A neutral Ti interstitial in TiP2S6 (space group Fdd2) (36-atom cell) was studied in hybrid DFT (HSE06), where its calculated gap between the highest occupied and lowest unoccupied levels equals 0.820 eV, its total spin magnetic moment of the cell equals 2 Bohr magnetons and its maximum local spin moment equals 1.065 Bohr magnetons.

Within DFT-LDA, the (11-20) surface of In2AlPSb2 (space group P3m1) (4.4 Å film) is found to have an electron affinity χ of 3.90 eV.

A (110)-oriented surface of c-boron arsenide (10.2 Å film) was studied in DFT (PBE), where its IP equals 5.15 eV.

orthorhombic ordered Si$_{0.5}$Ge$_{0.125}$Sn$_{0.375}$ (space group No. 25) was studied in DFT (PBEsol), where its density of electronic states g(E) within roughly 0.4 eV on either side of the Fermi level equals 0.095 states/eV per atom.

Within WC, a (001)-oriented surface of orthorhombic CuSrO$_{2}$ (4.0 Å film) is found to have a calculated electronic band gap of 0.35 eV. Measurements on CuSrO2 (Cmcm) find an optical gap of 1.42 eV (roughly, for light polarised along the Cu–O chains, at 300 K, by optical absorption and photoreflectance, on a single crystal).

Within DFT (PBEsol), Cr4Mo3WN8 (space group P-3m1) (remark: doubtful: the cell and its end members may not have kept one structure) is found to have an E$_{mix}$ (ref. CrMoN$_{2}$ and CrWN$_{2}$, both P$\bar{3}$m1) of -1.887 meV per atom.

Within DFT (PBE), a Cd substitutional on Al ($\mathrm{Cd_{Al}}$) in rhombohedral Al$_{2}$Li$_{3}$ (space group No. 166) (under +1% of biaxial strain in the (0001) plane ({111} on the underlying cubic axes), 1 in 14) is found to have a density of electronic states g(E) within roughly 0.4 eV on either side of the Fermi level of 0.211 states/eV per atom.

A (100)-oriented surface of Cu2Sb-type manganese aluminum germanide (9.6 Å film) was studied in DFT (r2SCAN), where its net spin moment equals 0.89 μB/atom.

Within DFT (PBE), the (0001) surface of δ-Al3Ni2 (space group P-3m1) (19.6 Å film) is found to have an average nearest-neighbor distance of 2.439 angstrom, an extent of the slab's atomic coordinates along the surface normal of 18.05 angstrom and a minimum atomic pair distance r$_{min}$ of 2.425 angstrom.

The (111) surface of antifluorite Li2Te (space group Fm-3m) (3.7 Å film) was studied in HSE06@PBE, where its electron affinity χ equals 1.43 eV.

Within SevenNet-0 (machine-learned potential), a neutral vacant N site ($\mathrm{Va_{N}}$) (next to 1 Hf and 5 Ti) in tetragonal Ti$_{2}$HfN$_{3}$ (space group No. 139) (30-atom cell, from the pure elements) is found to have a defect formation enthalpy ΔH$_{f}$ of 2.91 eV.

The (100) surface of Sc4InN5 (space group C2/m) (18.4 Å film) was studied in DFT (PBE), where its vacuum work function equals 3.42 eV.

A (010)-oriented surface of monoclinic Al$_{2}$GeSiO$_{7}$ (space group No. 8) (7.8 Å film) was studied in SCAN, where its electron affinity χ equals 4.17 eV.

Within DFT (PBEsol), a Ta substitutional on Nb ($\mathrm{Ta_{Nb}}$) (site 2 of 2) in hexagonal NbSiC$_{2}$ (space group No. 186) (25% Ta) is found to have an a-axis length of 3.195 angstrom, a c-axis lattice parameter of 22.02 angstrom, a ⟨d$_{NN}$⟩ (dopant site, 4-fold coordination) of 2.078 angstrom and a relative change in volume per atom of 0.032 %.

trigonal Cd$_{2}$PCl (space group No. 156) was studied in SevenNet-0+D3(BJ) (machine-learned potential), where its formation energy equals -0.38 eV atom⁻¹.

A neutral vacant Ge site ($\mathrm{Va_{Ge}}$) (next to 4 Sn) in trigonal SnGeSi (space group No. 156) (24-atom cell, from the pure elements) was studied in DFT-LDA, where its defect formation enthalpy ΔH$_{f}$ equals 1.63 eV.

Within DFT (PBE), rhombohedral InTiO$_{3}$ (space group No. 161) is found to have an average volume per atom of 11.8 Å3/atom.

Within PET-OMAD-S (machine-learned potential), Cd3HgTe4 (space group P-43m) is found to have an average volume per atom of 34.4 Å3/atom.

Within r2SCAN+D4, monoclinic ordered In$_{0.75}$Ga$_{0.25}$Te$_{0.5}$Se$_{0.25}$S$_{0.25}$ (space group No. 8) is found to have a m$_{h}$* (harmonic average over directions) of 0.237 m_e.

A Co substitutional on Ni ($\mathrm{Co_{Ni}}$) (site 2 of 3) in tetragonal Ni$_{8}$PtMn$_{3}$ (space group No. 123) (12.5% Co) was studied in vdW-DF2, where its density of electronic states g(E) within roughly 0.4 eV on either side of the Fermi level equals 1.023 states/eV per atom, its spin polarization near the Fermi level equals -10.45 %, its total spin magnetic moment of the cell equals 15.69 Bohr magnetons and its maximum local spin moment equals 3.329 Bohr magnetons.

Within DFT (PBEsol), the (100) surface of Ru2Cu3Al5 (space group C2/m) (6.1 Å film) is found to have a density of electronic states g(E) within roughly 0.2 eV on either side of the Fermi level of 0.471 states/eV per atom.

Within MEAM (force field), hexagonal CuCo (space group No. 194) is found to have a B$_{0}$ of 197 GPa.

A neutral O vacancy (site 1 of 5) in MgZn4O5 (space group R3m) (30-atom cell, from the pure elements) was studied in MACE-MPA-0 (machine-learned potential), where its defect formation enthalpy ΔH$_{f}$ equals 4.84 eV.

A (11$\bar{2}$0)-oriented surface of rhombohedral ordered In$_{0.5}$Al$_{0.5}$As$_{0.5}$Sb$_{0.5}$ (space group No. 160) (6.5 Å film) was studied in DFT (PBEsol), where its IP equals 4.95 eV.

The (001) surface of β-Sn (space group I41/amd) (4.0 Å film) was studied in r2SCAN+rVV10 (remark: doubtful: it includes the strain energy of another functional's geometry), where its surface energy per unit area equals 0.67 J m⁻². Measurements on Sn (I41/amd) find a mean surface energy of 0.68 J/m² (at the melting point).

Within DFT (PBE), a (0001)-oriented surface of hexagonal AuMg$_{3}$ (space group No. 194) (4.3 Å film) is found to have an average nearest-neighbor distance of 2.769 angstrom, an extent of the slab's atomic coordinates along the surface normal of 2.827 angstrom and a minimum atomic pair distance r$_{min}$ of 2.712 angstrom.

Within DFT (PBEsol), tetragonal ordered Sc$_{0.5}$In$_{0.5}$N (space group No. 123) (remark: doubtful: it includes the strain energy of another functional's geometry) is found to have an E$_{mix}$ (ref. ScN and InN, both Fm$\bar{3}$m) of 76.65 meV per atom.

Co2BrCl5 (space group Amm2) was studied in DFT-LDA (remark: doubtful), where its average electron effective mass equals 1.51 m_e.

Within revPBE, the (110) surface of B2 RuAl (space group Pm-3m) (12.5 Å film) is found to have a vacuum work function of 4.61 eV.

A free-standing 2D crystal of tetragonal CdAgSb$_{3}$ (space group No. 107) (1 layer) was studied in r2SCAN+SOC, where its density of electronic states g(E) within roughly 0.2 eV on either side of the Fermi level equals 0.383 states/eV per atom.

A (110)-oriented surface of cubic NiCoSi (space group No. 216) (3.8 Å film) was studied in DFT (PBE), where its net spin moment equals 0.44 μB/atom.

Within DFT (PBE), a sheet of Mg2Sb2Se3S3 (remark: doubtful: the cell and its end members may not have kept one structure) is found to have an E$_{mix}$ (reference: MgSbSe$_{3}$ and MgSbS$_{3}$ sheets of the same type) of 0.856 meV per atom.